Simulation summary

Task: estimate the r²SCAN result for a neutral Ni vacancy in Zr2Ni2Sn (P42/mnm) (40-atom cell).
Answer: DOS near E$_F$ (about ±0.4 eV) 0.529 states/eV per atom

Q: What does optB88-vdW give for Sr$_3$AlO (Pm$\bar{3}$m, cubic)?
A: The DOS near E$_F$ (about ±0.4 eV) is 0.686 states/eV per atom.

Task: estimate the r²SCAN result for a substitutional chromium impurity at the gold site in Au$_3$Cu (Pm$\bar{3}$m, cubic) (x_Cr = 4.17%).
Answer: DOS near E$_F$ (about ±0.4 eV) 0.286 states/eV per atom, spin polarization near E$_F$ -0.65 %, total spin moment per cell 4.097 μ_B and largest atomic spin magnetic moment 3.820 μ_B

Q: What does r²SCAN+SOC give for FeAl$_5$ (I4/mcm, tetragonal)?
A: The DOS near E$_F$ (about ±0.4 eV) is 0.572 states/eV per atom.

Q: What does GGA-PBEsol give for a neutral nitrogen vacancy in Zr$_3$N$_2$ (R$\bar{3}$c, rhombohedral) (cell size N$_{atoms}$ = 30)?
A: The DOS near E$_F$ (about ±0.4 eV) is 0.562 states/eV per atom.

Q: What does LDA give for ZrSn$_3$Te$_7$S (Pm, monoclinic)?
A: The DOS near E$_F$ (about ±0.4 eV) is 0.580 states/eV per atom.

Q: What does OFR2 give for TiNi3Si8 (C2/m)?
A: The DOS near E$_F$ (about ±0.4 eV) is 0.386 states/eV per atom.

Task: estimate the HSE result for Sr$_2$FePbO$_6$ (P2$_1$/c, monoclinic) (remark: not the ground state).
Answer: DOS near E$_F$ (about ±0.4 eV) 0.018 states/eV per atom and largest atomic spin magnetic moment 3.498 μ_B

Task: estimate the r²SCAN+rVV10 result for SnGe$_4$Si (Pm, monoclinic).
Answer: DOS near E$_F$ (about ±0.4 eV) 0.045 states/eV per atom

Task: estimate the HISS+SOC result for neutral lithium in an interstitial position in MgIrZn$_2$O$_6$ (R3, rhombohedral) (cell size N$_{atoms}$ = 40).
Answer: DOS near E$_F$ (about ±0.4 eV) 0.212 states/eV per atom

Task: estimate the HSE result for Pd$_8$BiP$_3$ (Cm, monoclinic).
Answer: DOS near E$_F$ (about ±0.4 eV) 0.254 states/eV per atom

Task: estimate the rMS-RPBEl result for Ba$_3$CaRu$_2$O$_9$ (P$\bar{3}$m1, trigonal).
Answer: DOS near E$_F$ (about ±0.4 eV) 0.610 states/eV per atom

Task: estimate the r²SCAN-L result for Ag$_3$Sb (P6$_3$/mmc, hexagonal).
Answer: DOS near E$_F$ (about ±0.4 eV) 0.287 states/eV per atom

Q: What does HSE give for a substitutional iridium impurity at the platinum site in PtAl$_8$ (I4/mmm, tetragonal) (substituted fraction x = 1/8)?
A: The DOS near E$_F$ (about ±0.4 eV) is 0.348 states/eV per atom.

Q: What does HSE12s give for In$_3$Al$_2$P$_5$ (C2/m, monoclinic)?
A: The DOS near E$_F$ (about ±0.4 eV) is 0.347 states/eV per atom.

Task: estimate the GGA-PBEsol result for PdCuF6 (R-3).
Answer: DOS near E$_F$ (about ±0.4 eV) 0.356 states/eV per atom, spin polarization near E$_F$ -87.26 % and largest atomic spin magnetic moment 0.731 μ_B

As measured, CoPt3 (Pm-3m) has an ordered moment of 1.64 μB (for Co, polarized neutron diffraction).
Task: estimate the LDA result for CoPt$_3$ (Pm$\bar{3}$m, cubic).
Answer: DOS near E$_F$ (about ±0.4 eV) 1.383 states/eV per atom, spin polarization near E$_F$ -41.47 % and largest atomic spin magnetic moment 1.818 μ_B

Q: What does r²SCAN+SOC give for a neutral Zn-on-Ga antisite in Sc3Zn2Ga (P-3m1) (36-atom cell)?
A: The DOS near E$_F$ (about ±0.4 eV) is 0.652 states/eV per atom.

Task: estimate the GGA-PBEsol result for Zr substituting for Rh in Rh (Fm-3m) (1 in 27).
Answer: DOS near E$_F$ (about ±0.4 eV) 1.300 states/eV per atom

Q: What does r²SCAN+SOC give for a substitutional lanthanum impurity at the molybdenum site (site 1 of 2) in δ3-molybdenum mononitride (substituted fraction x = 1/16)?
A: The DOS near E$_F$ (about ±0.4 eV) is 0.412 states/eV per atom.

Task: estimate the GGA-PBEsol result for ScHfZn$_2$ (P4/mmm, tetragonal).
Answer: DOS near E$_F$ (about ±0.4 eV) 0.773 states/eV per atom

Task: estimate the BEEF-vdW result for a neutral bismuth vacancy in ZrBi (P2$_1$3, cubic) (cell size N$_{atoms}$ = 32).
Answer: DOS near E$_F$ (about ±0.4 eV) 0.660 states/eV per atom

Task: estimate the r²SCAN result for a substitutional lead impurity at the antimony site in Zr$_3$Ti$_3$GaSb$_2$ (P$\bar{6}$2m, hexagonal) (substituted fraction x = 1/6).
Answer: DOS near E$_F$ (about ±0.4 eV) 0.575 states/eV per atom

Q: What does r²SCAN give for a neutral scandium antisite on the aluminum site in Mg$_3$Sc$_4$Al (P4/mmm, tetragonal) (cell size N$_{atoms}$ = 32)?
A: The DOS near E$_F$ (about ±0.4 eV) is 0.981 states/eV per atom.

Q: What does HSE give for MgScRhPt (P$\bar{4}$2m, tetragonal)?
A: The DOS near E$_F$ (about ±0.4 eV) is 0.271 states/eV per atom.

Task: estimate the vdW-DF3-opt2 result for Y$_3$NiIn$_5$ (P31m, trigonal).
Answer: DOS near E$_F$ (about ±0.4 eV) 0.422 states/eV per atom

Task: estimate the vdW-DF-cx result for WVS3Se (P3m1).
Answer: DOS near E$_F$ (about ±0.4 eV) 0.316 states/eV per atom, spin polarization near E$_F$ -14.79 % and largest atomic spin magnetic moment 0.713 μ_B

Task: estimate the HSE result for Mg$_2$TiSn (P4/mmm, tetragonal).
Answer: DOS near E$_F$ (about ±0.4 eV) 0.432 states/eV per atom

Q: What does GGA-PBEsol give for a substitutional silicon impurity at the titanium site in Ti$_3$Sn (Pm$\bar{3}$m, cubic) (substituted fraction x = 1/24)?
A: The DOS near E$_F$ (about ±0.4 eV) is 1.332 states/eV per atom.

Q: What does HSEsol give for a neutral nitrogen vacancy (next to 1 Mo, 4 Ti and 1 Zr) in Zr$_2$Ti$_4$MoN$_7$ (P$\bar{1}$, triclinic) (cell size N$_{atoms}$ = 42) (remark: doubtful: the cells may differ in a second way, such as a distortion that only some of them made, so their differences needn't come from the stated change)?
A: The DOS near E$_F$ (about ±0.4 eV) is 0.293 states/eV per atom.

Q: What does GGA-PBEsol give for TiTa$_2$Nb$_3$Ru$_6$ (I4mm, tetragonal) (remark: doubtful: the average over energy may be far from the value at the Fermi level itself, and can even change the other way)?
A: The DOS near E$_F$ (about ±0.4 eV) is 0.806 states/eV per atom.

Q: What does SCAN give for Ti2AlN (R3m)?
A: The DOS near E$_F$ (about ±0.4 eV) is 0.428 states/eV per atom.